At the WC level, the manganese titanium vanadium selenide MnTiVSe4 (#8) (spin-parallel state) shows a density of states within about 0.4 eV of the Fermi level of 0.711 states/eV per atom, a spin polarisation near the Fermi level of 2.47 % and a largest spin moment on one atom of 3.425 μB.
At the r²SCAN+SOC level, Ir4Rh4Zn4Al3Ge (#111) shows a density of states within about 0.4 eV of the Fermi level of 0.223 states/eV per atom.
At the HSE06 hybrid DFT level, the Fe-Cu compound Fe3Cu (#63) shows a density of states within about 0.4 eV of the Fermi level of 0.423 states/eV per atom, a spin polarisation near the Fermi level of -48.99 % and a largest spin moment on one atom of 3.096 μB.
At the DFT (PBEsol) level, the Pd-Bi compound Pd2Bi (#36) shows a density of states within about 0.4 eV of the Fermi level of 0.361 states/eV per atom, a shear modulus (Hill average) of 30.22 GPa, a Young's modulus (Hill average) of 84.02 GPa, a Poisson's ratio (Hill average) of 0.390, a longitudinal speed of sound in a polycrystal of 3.642 km/s and a transverse speed of sound in a polycrystal of 1.547 km/s.
According to vdW-DF3-opt1, Cu2Ga2SeTe3 (#38) has a density of states within about 0.4 eV of the Fermi level of 0.219 states/eV per atom.
At the DFT (PBEsol) level, NiCo3Si8 (Cmmm) (-2.4% biaxial strain in the (001) plane) shows a density of states within about 0.4 eV of the Fermi level of 0.269 states/eV per atom, an energy relative to the unstrained cell of 15.49 meV/atom and a mean in-plane stress, positive in tension of -8.781 GPa.
According to DFT-LDA, MgMoN2 (P-6m2) has a density of states within about 0.4 eV of the Fermi level of 0.391 states/eV per atom.
At the r2SCAN meta-GGA level, ordered TaW4.5Mo0.5 (#164) (+1.6% equibiaxial strain in (11-20), other strain components zero) shows a density of states within about 0.4 eV of the Fermi level of 0.376 states/eV per atom, an energy relative to the unstrained cell of 16.64 meV/atom and a mean in-plane stress, positive in tension of 10.08 GPa.
At the HSE06 hybrid DFT level, the Pt-Ni compound Pt5Ni (#123) (without spin polarization) shows a density of states within about 0.4 eV of the Fermi level of 1.118 states/eV per atom.
At the DFT-LDA level, NbMoSeTe3 (#187) (uniaxial [1-100] strain of -0.75%) shows a density of states within about 0.4 eV of the Fermi level of 0.546 states/eV per atom.
According to DFT (PBEsol), the barium lutetium tungsten oxide Ba2LuWO6 (#139) has a density of states within about 0.4 eV of the Fermi level of 0.293 states/eV per atom.
According to AM05, the W-Mn-Fe-Ga compound WMnFeGa (#216) has a density of states within about 0.4 eV of the Fermi level of 0.412 states/eV per atom.
According to DFT-LDA, L21 NbCo2Al (spin-parallel state) has a density of states within about 0.4 eV of the Fermi level of 0.721 states/eV per atom, a spin polarisation near the Fermi level of -0.12 % and a largest spin moment on one atom of 0.893 μB. Experimentally, NbCo2Al (Fm-3m) has an ordered moment of 0.67 μB (for Co).
At the vdW-DF2 level, Ti2TaNbCo4Al4 (Cm) shows a density of states within about 0.4 eV of the Fermi level of 0.779 states/eV per atom.
According to optB88-vdW, La2CoGa8 (P4/mmm) (-2% uniaxial strain along [100]) has a density of states within about 0.4 eV of the Fermi level of 0.422 states/eV per atom.
According to DFT (PBEsol), ordered Zr0.5Ti0.5Si2 (#2) (shear strain of +3% between the [100] and [010] directions) has a density of states within about 0.4 eV of the Fermi level of 0.299 states/eV per atom, an energy relative to the unstrained cell of 3.923 meV/atom and a shear stress of 2.740 GPa.
At the LAK level, the platinum fluoride PtF2 (#205) shows a density of states within about 0.4 eV of the Fermi level of 0.670 states/eV per atom.
At the DFT (PBEsol) level, the Zr-Pt-Zn-Hg compound Zr8Pt4Zn3Hg (#71) ((001) biaxial strain, ε = +1.5%) shows a density of states within about 0.4 eV of the Fermi level of 0.921 states/eV per atom, an energy relative to the unstrained cell of 2.114 meV/atom and a mean in-plane stress, positive in tension of 1.496 GPa.
According to r2SCAN meta-GGA, the hafnium zirconium tungsten nitride Hf2ZrW3N6 (#189) has a density of states within about 0.4 eV of the Fermi level of 0.164 states/eV per atom.
At the r2SCAN meta-GGA level, D024 TiPt3 (#194) ((0001) biaxial strain, ε = -2%) (remark: doubtful: the average over energy may be far from the value at the Fermi level itself, and can even change the other way) shows a density of states within about 0.4 eV of the Fermi level of 0.509 states/eV per atom.
At the DFT (PBEsol) level, the iridium niobium vanadium oxide Ir2NbVO8 (#47) shows a density of states within about 0.4 eV of the Fermi level of 0.440 states/eV per atom, a spin polarisation near the Fermi level of 26.41 % and a largest spin moment on one atom of 0.812 μB.
At the DFT (PBEsol) level, the hafnium iridium palladium silicide Hf2IrPdSi2 (#26) shows a density of states within about 0.4 eV of the Fermi level of 0.508 states/eV per atom and an energy relative to the P21/c order of 11.65 meV/atom.
According to DFT (PBEsol), MnRhCoAl (P-42m) has a density of states within about 0.4 eV of the Fermi level of 0.570 states/eV per atom, a spin polarisation near the Fermi level of 67.65 %, a shear modulus (Hill average) of 102.1 GPa, a Young's modulus (Hill average) of 263.4 GPa, a highest zone-centre vibration of the computed cell of 378.2 cm⁻¹ and a largest spin moment on one atom of 3.096 μB.
According to HSE06 hybrid DFT, the Fe-Co-Ni compound Fe3CoNi8 (#65) ((001) biaxial strain, ε = +0.5%) has a density of states within about 0.4 eV of the Fermi level of 0.206 states/eV per atom, a spin polarisation near the Fermi level of 6.61 %, a largest spin moment on one atom of 3.472 μB, an energy relative to the unstrained cell of 0.361 meV/atom and a mean in-plane stress, positive in tension of 1.153 GPa.